Simulation summary

r2SCAN+SOC run on tetragonal ordered Ba₀.₅Ca₀.₅Si₂ (space group I4̄m2, #119) finished: volume = 23.1 Å³/atom
r2SCAN+D3(BJ) run on In4SeS3 (space group Pm) finished: density = 4.818 g/cm³, mean distance to the nearest neighbour = 2.539 Å, lattice constant a = 6.778 Å, lattice constant b = 3.916 Å, lattice constant c = 8.541 Å, β of the conventional cell = 105.3 °
AK13 run on ScAl4N5 (space group I-4m2) finished: mean electronic relative permittivity = 4.608, long-wavelength refractive index (mean over directions) = 2.147, birefringence (extraordinary less ordinary index) = 0.024 [experiment: Al0.8Sc0.2N (wurtzite, P63mc): refractive index = 2.124 (film, at 1550 nm, in the basal plane, prism coupling)]
rVV10 run on trigonal SnVS₂Se₂ (space group P3̄m1, #164), (0001)-plane biaxial strain: -1% finished: strain normal to the (0001) plane = 0.892 %
PET-OMat-S (machine-learned potential) run on rhombohedral Ir₃VY₂ (space group R3̄m, #166) finished: elastic constant C44 = 52.41 GPa, Poisson's ratio (Hill average) = 0.309, longitudinal speed of sound in a polycrystal = 4.626 km/s, transverse speed of sound in a polycrystal = 2.430 km/s, elastic Debye temperature = 308.9 K
HSE12s run on tetragonal HfZnN₂ (space group I4₁/amd, #141) finished: theoretical smallest direct gap = 2.906 eV
GGA-PBEsol run on tetragonal CdRbAs (space group P4/nmm, #129) finished: volume = 28.6 Å³/atom
HSE run on Mg2Si (space group Fm-3m) finished: lattice constant a = 6.329 Å, density = 2.009 g/cm³, mean distance to the nearest neighbour = 2.741 Å, shortest distance from Si to its first shell of neighbours = 2.741 Å, longest distance from Si to its first shell of neighbours = 2.741 Å [experiment: a = 6.351 Å, density = 1.94 g/cm³ (fluorite, 293 K)]
PBEsol on HSE06 bands+SOC run on wurtzite indium(III) phosphide finished: hole mobility at 300 K (in the basal plane) = 152.8 cm²/(V s), hole mobility at 300 K (along c) = 100.5 cm²/(V s), hole mobility at 300 K (along the stress) = 152.8 cm²/(V s), hole mobility at 300 K (across the stress, on average) = 126.6 cm²/(V s) [experiment: InP (phase not stated): hole mobility = 150 cm²/(V s) (undoped, low field), hole mobility = 150 cm²/(V s) (high-purity, undoped); InP (zincblende, F-43m): hole mobility = 0.015 m²/(V s) (298 K)]
SevenNet-l3i5 (machine-learned potential) run on hexagonal SnAuY (space group P6₃mc, #186) finished: formation energy = -0.84 eV/atom
GGA-PBEsol run on rhombohedral In₄NPAs₂ (space group R3m, #160), +2% uniaxial deformation along [11̄00], cell otherwise fixed (remark: without LO-TO splitting) finished: highest zone-center phonon = 487 cm-1
GGA-PBEsol run on trigonal lithium hexafluoroplumbate(IV) (space group P3̄1m, #162) finished: volume = 11.4 Å³/atom
HSE06+BSE run on monoclinic GaCsS₂ (space group C2, #5), at the lattice parameters of CsGaSe₂ finished: binding energy of the lowest direct exciton = 1.138 eV, refractive index at 589 nm with excitons = 2.033
HSE run on Li2SrPbBi2 (space group P-3m1) finished: volume = 28.0 Å³/atom
LDA run on tetragonal Mg₃BaTe₄ (space group P4/mmm, #123) (remark: doubtful: the gap is so narrow that the bands may be crossed or inverted) finished: theoretical smallest direct gap = 0.371 eV
LDA run on tetragonal AgCu₂Mo (space group P4/mmm, #123) (remark: doubtful: it includes the strain energy of another functional's geometry) finished: formation energy = 0.18 eV/atom
vdW-DF-cx run on orthorhombic AuMoTi₂ (space group Ama2, #40) (remark: doubtful: the average over energy may be far from the value at the Fermi level itself, and can even change the other way) finished: density of states within about 0.2 eV of the Fermi level = 0.802 states/eV per atom
GGA-PBEsol run on tetragonal Al₃P₂Sb (space group P4̄m2, #115) finished: volume = 23.1 Å³/atom
GGA-PBEsol run on pseudocubic Si3P4 (space group P-43m) (remark: without LO-TO splitting) finished: highest zone-center phonon = 506 cm-1 [experiment: Si3P4 (P-43m): highest zone-centre phonon = 494 cm⁻¹ (nanostructure, infrared absorption)]
GGA-PBEsol run on orthorhombic AlPd₂Mg₂ (space group Immm, #71) finished: lowest optical phonon at the zone centre (negative if imaginary) = 83.51 cm⁻¹
GGA-PBEsol run on tetragonal InZnRh₂ (space group P4/mmm, #123), (110)-plane biaxial strain: +1% (remark: without LO-TO splitting) finished: highest zone-center phonon = 212 cm-1
HSEsol run on Ag2CuAsSe4 (space group I-4) finished: volume = 23.6 Å³/atom
vdW-DF-C09 run on trigonal Ta₂TiSiC₄ (space group P3m1, #156) (remark: doubtful: it includes the strain energy of another functional's geometry) finished: formation energy = -0.08 eV/atom
r2SCAN+D3(BJ) run on monoclinic TeCl (space group C2/m, #12) finished: volume = 29.6 Å³/atom
HISS run on tetragonal Au₂CaSi₂ (space group I4/mmm, #139) finished: theoretical band gap = 0.00 eV
HSE run on tetragonal MnCsSe₂ (space group I4̄m2, #119) finished: volume = 31.4 Å³/atom
r²SCAN run on trigonal barium zinc oxide (space group P3₁21, #152), -2.4% [0001] uniaxial strain (remark: without LO-TO splitting) finished: highest zone-center phonon = 630 cm-1
LDA run on rhombohedral ZnPtSrBa (space group R3m, #160) (remark: doubtful) finished: mean Fermi velocity = 3.605 10⁵ m/s
PET-MAD-S 1.6 (machine-learned potential) run on trigonal Ti₄Hf₂CN₅ (space group P3m1, #156) finished: elastic constant C44 = 187.6 GPa, Poisson's ratio (Hill average) = 0.233, longitudinal speed of sound in a polycrystal = 7.343 km/s, transverse speed of sound in a polycrystal = 4.330 km/s, elastic Debye temperature = 654.6 K
LDA run on BeCdSe2 (space group C2) finished: volume = 21.3 Å³/atom
HSE run on cubic Sr₃SbBr₃ (space group Pm3̄m, #221) finished: theoretical smallest direct gap = 2.300 eV
optB88-vdW+U run on monoclinic AgCu₂Gd₃O₆ (space group C2/m, #12) finished: largest spin moment on one atom = 6.831 μB